First-principles data

At the r²SCAN+D3(BJ) level, HfWN [P3m1] shows an average volume per atom of 13 A^3/atom. According to r2SCAN, W$_2$Mo$_3$ [I4/mmm] has an average volume per atom of 16 A^3/atom. According to PBEsol, Hg$_6$ZnCd$_5$Se$_4$Te$_8$ [Fmm2] has an average volume per atom of 32 A^3/atom. At the r2SCAN level, SrPt2In3 [Cmcm] shows an average volume per atom of 23 A^3/atom. At the PBEsol level, ZnCd$_3$Hg$_2$O$_6$ [Cm] shows an average volume per atom of 14 A^3/atom. At the MACE-MPA-0 (machine-learned potential) level, GdCuAl$_4$Ge$_2$ [C2/m] shows an average volume per atom of 19 A^3/atom. At the PBEsol level, Cs$_2$ThIBr$_5$ [I4mm] shows an average volume per atom of 40 A^3/atom. According to PBEsol, Li2PbGeCl6 [R3] has an average volume per atom of 23 A^3/atom. At the PET-OMat-S (machine-learned potential) level, Nb$_2$IrAl$_3$ [P6$_3$/mmc] shows an average volume per atom of 16 A^3/atom. According to r2SCAN, LaInO$_3$ [Imma] has an average volume per atom of 14 A^3/atom. In experiments on LaInO3 (Pnma), the volume is 13.97 Å³/atom (295 K, diffraction). According to MACE-MPA-0 (machine-learned potential), ScTiCo$_4$Ga$_6$ [Amm2] has an average volume per atom of 14 A^3/atom. At the Stillinger-Weber (force field) level, Cd$_4$SeS$_3$ [P-43m] shows an average volume per atom of 26 A^3/atom. According to PBEsol, CoRu$_8$ [C2/m] has an average volume per atom of 13 A^3/atom. According to r²SCAN+D3(BJ), Sc$_2$S$_3$ [Fddd] has an average volume per atom of 21 A^3/atom. At the PET-MAD-S 1.6 (machine-learned potential) level, Fr$_3$Bi [Fm-3m] shows an average volume per atom of 59 A^3/atom. At the MACE-MPA-0 (machine-learned potential) level, LaPd$_2$Au [Pmma] shows an average volume per atom of 21 A^3/atom.